Computed values

monteponite (CdO) by r2SCAN -> volume per atom 13.2 Å³ per atom; vs measured: volume = 12.94 Å³/atom (diffraction)
FeCo2 (#11) by PBEsol -> volume per atom 10.1 Å³ per atom
Hf2ZrNbS8 (Pm) by r2SCAN+rVV10+SOC -> volume per atom 21.6 Å³ per atom
WPtNi2 (#119) by MACE-MPA-0 (machine-learned potential) -> volume per atom 13.3 Å³ per atom
Ni2In3Bi (#42) by SevenNet-0 (machine-learned potential) -> volume per atom 19.9 Å³ per atom
K3CrH6 (#225) by r2SCAN -> volume per atom 15.2 Å³ per atom
Rb6Tl3AsP2 (#5) by PBEsol -> volume per atom 37.5 Å³ per atom
LaYO3 (P-6m2) by TM -> volume per atom 20.6 Å³ per atom
Si4CSnGe2 (#8) by MACE-MPA-0 (machine-learned potential) -> volume per atom 19.8 Å³ per atom
LaZrAs (P4/nmm) by PBEsol -> volume per atom 23.9 Å³ per atom
Au3Ag (#65) by r2SCAN -> volume per atom 17.4 Å³ per atom
Ba2YS3 (#164) by r2SCAN+rVV10 -> volume per atom 27.7 Å³ per atom
In2GaP3 (P-4m2) by PET-OMAD-S (machine-learned potential) -> volume per atom 23.6 Å³ per atom
CsHgBiF6 (#149) by PET-MAD-S 1.6 (machine-learned potential) -> volume per atom 23.4 Å³ per atom
trirutile ZnTa2O6 by HSE06 -> volume per atom 11.5 Å³ per atom; vs measured: ZnTa2O6 (Pbcn): volume = 11.32 Å³/atom (diffraction)
ErScP2O8 (#119) by MACE-MPA-0 (machine-learned potential) -> volume per atom 11.5 Å³ per atom